DFT results

Compound; Space group; Case; lab value; Method; Remark; Result
Sc2Fe2CSn2; C2/m; (010) surface, 5.1 Å film; -; hybrid DFT (HSE06); -; workfunction 3.6 eV
V6Pd3NiAg2; C2/m; -; -; r2SCAN+rVV10; -; average volume per atom 14 Å3/atom
RbPS3; Immm; S_{P}^{0} center, 40-site supercell, all Δμ = 0 relative to the elemental phases; -; DFT (PBEsol); -; energy of formation 2.6 eV
Sc5Ti3N8; R-3m; Ta_{Sc} center (site 3 of 3), 1-in-10 replacement; -; hybrid DFT (HSE06); -; D(E) averaged from about 0.4 eV below to about 0.4 eV above EF 0.222 states/eV per atom
AuIn2SnBi; P3m1; (11-20) slab, 6.8-Å-thick slab; -; TM; -; workfunction 3.9 eV
RhPd8; I4/mmm; -; -; DFT (PBEsol); -; D(E) averaged from about 0.4 eV below to about 0.4 eV above EF 1.754 states/eV per atom
CoTeI; C2/m; 2D form, 3 monolayers; -; hybrid DFT (HSE06); -; electron affinity χ 4.0 eV
PdNi2Si3; P4mm; Al_{Si} center (site 1 of 6), 1-in-24 replacement; -; hybrid DFT (HSE06); doubtful: it includes the strain energy of another functional's geometry; substitutional energy -0.9 eV
triclinic IrTe2; -; -; IrTe2 (C2): volume 23.77 Å³/atom (100 K, diffraction); DFT (PBEsol); -; average volume per atom 24 Å3/atom
AlB3N4; P-43m; -; -; PBEsol+SOC; -; "theoretical widest band gap in the vicinity of the Fermi level 3.450 eV; theoretical HOMO-LUMO energy gap ΔEHL 3.450 eV"
V2W; I4/mmm; -; -; DFT (r2SCAN); -; D(E) averaged from about 0.4 eV below to about 0.4 eV above EF 1.177 states/eV per atom
ZnBi2O4; C2/m; (010) slab, 8.5-Å-thick slab; -; DFT (r2SCAN); -; surface energy per unit area 0.7 J/m^2
HC2N3; Cmc2_1; (110) slab, 7.7-Å-thick slab; -; hybrid DFT (HSE06); -; theoretical bandgap 4.5 eV
AuRhO2; P63/mmc; (10-10) surface, 8.0 Å film; -; DFT (r2SCAN); -; VBM depth below vacuum 5.0 eV
Cs2SeF4Cl2; I4/m; (101) surface, 17.4 Å film; -; hybrid DFT (HSE06); -; theoretical bandgap 4.0 eV
In4Al4S7I; P1; closely spaced impurity pair; -; DFT (PBEsol); -; minimum distance between the two iodine atoms 3.614 angstrom
K2NbCl6; P-3m1; -; -; PBEsol+DMFT; -; "largest lasting magnetic moment of any d shell in the paramagnetic regime 0.910 μ_B; highest instantaneous on-site magnetic moment of the d electrons 1.595 μ_B"
Rb2KTeH; P4/mmm; Vac_{H}^{0} center, supercell of 40 atoms; -; DD-RSH-CAM; -; "theoretical HOMO-LUMO energy gap ΔEHL 2.109 eV; M_tot per cell 1 μ_B; maximum site-projected spin moment 0.022 μ_B"
YRh2B2C; I4/mmm; (100) slab, 5.6-Å-thick slab; -; DFT (PBEsol); -; workfunction 4.3 eV
TiRuNiAl; F-43m; Cu_{Ni} center, 1-in-8 replacement; -; r2SCAN+rVV10; -; substitutional energy 0.8 eV
Cs2Rb2HgBi2; R-3m; (11-20) slab, 15.9-Å-thick slab; -; DFT (r2SCAN); -; VBM depth below vacuum 2.8 eV
CaSnAs2O8; C2/m; neutral As vacancy, 48-atom cell, from the pure elements; -; DFT (PBEsol); -; energy of formation 7.5 eV
Sr2Pd; I4/mcm; -; -; SCAN+rVV10; doubtful: it includes the strain energy of another functional's geometry; formation energy per atom -0.4 eV atom⁻¹
HfMo23Ge8; I-4m2; -; -; DFT (PBEsol); -; D(E) averaged from about 0.4 eV below to about 0.4 eV above EF 0.490 states/eV per atom
La2RhNiB2N2; P-4m2; -; -; DFT (r2SCAN); -; "unit-cell edge length a 3.774 angstrom; unit-cell parameter c 7.566 angstrom"
enargite-type Cu3PSe4; -; Co_{Cu} center (site 2 of 2), 1-in-12 replacement; -; SOGGA11; -; "M_tot per cell 2.024 μ_B; maximum site-projected spin moment 1.673 μ_B"
Sc4AlInN6; Cmmm; -; -; DFT (r2SCAN); doubtful: the cell and its end members may not have kept one structure; excess enthalpy over a mechanical mixture of I4/mmm Sc2InN3 and I4/mmm Sc2AlN3 21.80 meV/atom
Ba6Sn3AlIn2; Cm; -; -; DFT (PBEsol); -; average volume per atom 43 Å3/atom
Ga6P5As; P31m; (10-10) surface, 5.8 Å film; -; HISS; -; theoretical bandgap 2.0 eV
Cu21Si2Ge; Immm; -; -; PET-MAD-S 1.6 (machine-learned potential); -; formation energy per atom 0.0 eV atom⁻¹
Fe4Co3Ni; Pmmm; Vac_{Co}^{0} center (14-fold site), supercell of 32 atoms; -; N12; -; "D(E) averaged from about 0.4 eV below to about 0.4 eV above EF 1.073 states/eV per atom; spin polarisation of the electronic states near the Fermi level -74.00 %; M_tot per cell 63.83 μ_B; maximum site-projected spin moment 2.723 μ_B"
Mg3Zn4Se7; R3m; -; -; DFT (LDA); -; "theoretical widest band gap in the vicinity of the Fermi level 1.319 eV; theoretical HOMO-LUMO energy gap ΔEHL 1.319 eV"